Simulation summary

Measurements on HfO2 (phase not stated) find a refractive index of 2.122 (at 589 nm). HSE06+BSE gives HfO2 (Pmn21) an electron–hole binding energy of the lowest direct excitonic state of 0.646 eV and a n_BSE(589 nm) of 2.281.
r2SCAN+D3(BJ) predicts that rhombohedral NbS4Ta (R3m) (superlattice period 2 + 2) has a cell volume per atom of 19.2 Å³/atom.
When FeZr2 (I4/mcm) is measured, the volume is 19.01 Å³/atom (diffraction). MACE-MPA-0 (machine-learned potential) gives tetragonal FeZr2 (I4/mmm) a cell volume per atom of 18.3 Å³/atom.
PET-MAD-S 1.6+D3(BJ) (machine-learned potential) gives trigonal F2Ir2SeTe (P3m1) (superlattice period 1 + 1) a formation energy from the elements of -0.71 eV atom⁻¹.
vdW-DF-cx predicts that orthorhombic CuMg2Sr (Cmcm) has a density of states N(E) averaged over approximately EF ± 0.4 eV of 0.558 states/eV per atom.
MACE-MPA-0 (machine-learned potential) predicts that SrCuO2 (Cmcm) has a cell volume per atom of 14.7 Å³/atom.
vdW-DF2 gives monoclinic HfTe8Ti2Zr (P2/m) (superlattice period 1 + 1) (remark: doubtful: the k-mesh, or the interpolation on it, may be too coarse) a density of states N(E) averaged over approximately EF ± 0.4 eV of 0.461 states/eV per atom.
r2SCAN gives trigonal Co2P2Ti (P-3m1) a formation energy from the elements of -0.83 eV atom⁻¹.
r2SCAN gives tetragonal IrRhTaZn (I-4m2) a density of states N(E) averaged over approximately EF ± 0.4 eV of 0.283 states/eV per atom.
mBEEF gives hexagonal Ir3Ta (P6_3/mmc) a density of states N(E) averaged over approximately EF ± 0.4 eV of 0.346 states/eV per atom.
vdW-DF2 predicts that monoclinic C3Zn2 (C2/m) (remark: doubtful: this method may have relaxed the cell to another structure than the given one) has a cell volume per atom of 12.8 Å³/atom.
SevenNet-0 (machine-learned potential) gives Mn2VSi (F-43m) a formation energy from the elements of -0.38 eV atom⁻¹.
rSCAN predicts that Hf2Ti2In (Pmmm) (1 + 1 superlattice) (remark: doubtful: it includes the strain energy of another functional's geometry) has a formation energy from the elements of -0.08 eV atom⁻¹.
HSE06 gives monoclinic BaCaIn2Sb4Sr (Cm) (superlattice period 1 + 1) (remark: doubtful: it includes the strain energy of another functional's geometry) a formation energy from the elements of -0.80 eV atom⁻¹.
HSE06 gives orthorhombic FeRuTa6 (Amm2) (superlattice period 1 + 1) a formation energy from the elements of -0.03 eV atom⁻¹.
HSE06 predicts that tetragonal F2La2SSe (P4mm) (superlattice period 1 + 1) has a mass per unit volume of 5.985 g/cm^3, a nearest-neighbor distance averaged over all atoms of 2.729 Å, a unit-cell parameter a of 4.085 Å, a unit-cell edge length c of 7.098 Å, an average bond length from S to its 13 closest atoms of 3.250 Å and an average bond length from Se to its 13 closest atoms of 3.261 Å.